Ti<sub>8</sub>Ru (space group I4/mmm), P = 12 GPa / r²SCAN / calculated band gap 0.00 eV
AuZn<sub>5</sub> (space group F-43m) / PET-MAD-S 1.6 (machine-learned potential) / formation energy -0.05 eV per atom
Cd<sub>2</sub>ZnS<sub>2</sub>Se (space group P3m1) / Stillinger-Weber (force field) (remark: without LO-TO splitting) / highest zone-center phonon frequency 422 cm⁻¹
PuZn<sub>2</sub> (space group Fd-3m) / PET-OMat-S (machine-learned potential) / volume 19.0 Å³ per atom [experiment: volume 19.47 Å³/atom (diffraction)]